First-principles data

With r2SCAN meta-GGA, we obtain for γ-PbCsI3 (space group Pnma) a unit-cell parameter a of 10.68 Å, a length of lattice vector b of 4.849 Å, a lattice constant c of 18.02 Å, a crystallographic density Dx of 5.133 g/cm3, a mean distance to the closest neighbouring atom of 3.337 Å and a minimum distance from Pb to any other atom of 3.096 Å. In experiments on PbCsI3 (Pnma), a = 10.434, b = 4.79, c = 17.761 Å (293 K, diffraction, on the paper's own axes).